DFT results

L12 MnZn3 (Pm-3m, no. 221) / PBEsol (remark: not the ground state) / average volume per atom 13.0 Å^3/atom [observed: volume = 14.38 Å³/atom (diffraction)]
Zn2Hg2SeTe3 (P3m1), -1.6% biaxial strain in the (10-10) plane / Stillinger-Weber (force field) / average volume per atom 29.1 Å^3/atom
InTe (R-3m), -0.8% biaxial strain in the (0001) plane / PET-OMAD-S+D3(BJ) (machine-learned potential) / average volume per atom 32.5 Å^3/atom [observed: unstrained InTe (Fm-3m): volume = 29.22 Å³/atom (diffraction)]
Ag2PbSe2 (P-3m1, no. 164) / PET-MAD-S 1.6 (machine-learned potential) / average volume per atom 24.8 Å^3/atom